Computed values

We ran BEEF-vdW on Be2C (space group Fm-3m) and found that its theoretical minimum direct energy gap is 4.24 eV. We ran RPBE on cubic perovskite SrTiO3 (remark: the highest of several) and found that its zone-center LO phonon frequency is 703 cm⁻¹. In experiments on Hg3Se2Br2 (C2/m), the volume is 28.79 Å³/atom (diffraction). We ran LDA on Hg3Se2Br2 (space group C2/m, No. 12) and found that its mean atomic volume is 27.2 Å³ per atom. When Na2ZnGe2Se6 (space group I4/mcm, No. 140) is calculated with vdW-DF-cx, the ΔE_f is -0.60 eV atom⁻¹. We ran rVV10 on L21 Ni2MnGa and found that its mean atomic volume is 12.3 Å³ per atom. In the lab, Ti3SiC2 (P63/mmc) shows a = 3.067, c = 17.671 Å (312 MAX phase). When alpha-Ti3SiC2 is calculated with vdW-DF3-opt2, the a is 3.059 Å and the unit-cell parameter c is 17.624 Å. Experimentally, SrWO4 (I41/a) has a = 5.417, c = 11.951 Å (powder, diffraction). We ran r2SCANh on scheelite SrWO4 and found that its a is 5.423 Å and its unit-cell parameter c is 11.910 Å. Experimentally, Bi2Ge3O9 (P63/m) has a volume of 14.86 Å³/atom (diffraction). We ran vdW-DF3-opt2 on Bi2Ge3O9 (space group P63/m, No. 176) and found that its mean atomic volume is 15.0 Å³ per atom. Measurements on Na2S (Fm-3m) find a formation enthalpy of -372 kJ/mol (cubic, 298 K). We ran SCAN on antifluorite Na2S and found that its ΔE_f is -1.29 eV atom⁻¹. Experimentally, Cd4As2I3 (Pa-3) has a = 12.993 Å (diffraction). We ran revPBE on Cd4As2I3 (space group Pa-3, No. 205) and found that its a is 13.497 Å. When BaBr2 (Pnma) is measured, a = 8.276, b = 4.956, c = 9.919 Å (diffraction, on the paper's own axes). We ran optB86b-vdW on orthorhombic BaBr2 (space group Pnma, No. 62) and found that its a is 8.211 Å, its cell parameter along the b axis is 4.925 Å and its unit-cell parameter c is 9.912 Å. We ran revPBE+D3 on SrBi2Nb2O9 (space group Cmc21) (remark: without LO-TO splitting) and found that its top zone-centre optical mode is 864 cm⁻¹. Experiment gives CaCO3 (Pnma) a = 5.742, b = 4.963, c = 7.968 Å (diffraction, on the paper's own axes). When aragonite CaCO3 (space group Pnma, No. 62) is calculated with r²SCAN, the a is 5.695 Å, the cell parameter along the b axis is 4.956 Å and the unit-cell parameter c is 7.945 Å. Experimentally, Tl3TaS4 (I-43m) has a band gap of 2.7 eV (optical absorption edge). We ran BLYP on Tl3TaS4 (space group I-43m) and found that its theoretical E_g is 2.39 eV. We ran HSE on Tl2SeO4 (space group Pnma, No. 62) (remark: it relaxed far from the starting structure) and found that its theoretical E_g is 4.72 eV. We ran r²SCAN on Ba2TbNbO6 (space group I4/m, No. 87) (r2SCAN-D4 optimized structure) (remark: of the electrons alone, at long wavelengths) and found that its index of refraction is 2.11 and its birefringence magnitude is 0.0145. As measured, LaNiC2 (Amm2) has a = 3.957, b = 4.561, c = 6.199 Å (orthorhombic CeNiC2 type, 300 K, neutron powder diffraction, on the paper's own axes). We ran revPBE on LaNiC2 (space group Amm2, No. 38) and found that its a is 4.023 Å, its cell parameter along the b axis is 4.590 Å and its unit-cell parameter c is 6.174 Å. When alpha-CuN3 is calculated with HSE, the mean atomic volume is 18.3 Å³ per atom. In experiments on PrAs (Fm-3m), a = 6 Å (NaCl type (B1)). We ran GGA-PBE on PrAs (space group Fm-3m, No. 225) and found that its a is 6.086 Å. When MgMoO4 (C2/m) is measured, the optical gap is 4.97 eV (the energy at which the edge's Urbach tails converge, from 100 to 500 K, by optical absorption, on a single crystal). We ran B3LYP on wolframite-type MgMoO4 and found that its theoretical minimum direct energy gap is 4.30 eV. When Th3Si2 (P4/mbm) is measured, the formation enthalpy is -279.6 kJ/mol (298 K). We ran r2SCAN+rVV10 on Th3Si2 (space group P4/mbm) and found that its ΔE_f is -0.69 eV atom⁻¹. Measurements on EuTiO3 (Pm-3m) find a bulk modulus of 180.9 GPa (cubic perovskite, powder, 300 K, high-pressure x-ray diffraction). We ran BEEF-vdW on EuTiO3 (space group Pm-3m) and found that its K_0 is 171 GPa. Experiment gives Ru3Sn7 (Im-3m) a = 9.353 Å (293 K, diffraction). When Ru3Sn7 (space group Im-3m, No. 229) is calculated with vdW-DF3-opt2, the a is 9.413 Å. In the lab, Li2ZrO3 (C2/c) shows a = 5.427, b = 9.031, c = 5.423 Å (powder X-ray diffraction, on the paper's own axes). We ran HSEsol on monoclinic Li2ZrO3 and found that its a is 5.321 Å, its cell parameter along the b axis is 8.957 Å, its unit-cell parameter c is 5.354 Å and its angle between the a and c axes is 112.06 deg. When Pb4Ga4GeS12 (space group P-421c) is calculated with r²SCAN, the ΔE_f is -0.73 eV atom⁻¹. In the lab, B6O (R-3m) shows a volume of 7.34 Å³/atom (diffraction). When B6O (space group R-3m, No. 166) is calculated with revPBE+D3, the mean atomic volume is 7.2 Å³ per atom. In experiments on CsSmGeSe4 (P212121), the band gap is 2.2 eV. We ran r2SCANh on CsSmGeSe4 (space group P212121, No. 19) (structure from r2SCAN with the rVV10 vdW correction) (remark: 4f levels left out) and found that its theoretical minimum direct energy gap is 2.68 eV. As measured, LaAl3 (P63/mmc) has a = 6.667, c = 4.616 Å (hexagonal, precipitate in Ti alloy). When Ni3Sn-type LaAl3 (space group P63/mmc, No. 194) is calculated with r²SCAN, the a is 6.733 Å. We ran RPBE on EuBiW2O9 (space group Pnma, No. 62) and found that its spin magnetic moment of Eu is 6.05 Bohr magnetons. Experimentally, ThS (Fm-3m) has a = 5.685 Å (cubic). We ran B3LYP on ThS (space group Fm-3m, No. 225) and found that its a is 5.778 Å. When EuCdGeS4 (space group Ama2, No. 40) is calculated with vdW-DF3-opt2, the ΔE_f is -1.02 eV atom⁻¹. In experiments on YN (Fm-3m), the smallest direct gap is 1.45 eV (powder, optical absorption edge). We ran r2SCAN0 on rock-salt YN (using the r²SCAN-relaxed structure) and found that its theoretical minimum direct energy gap is 2.51 eV.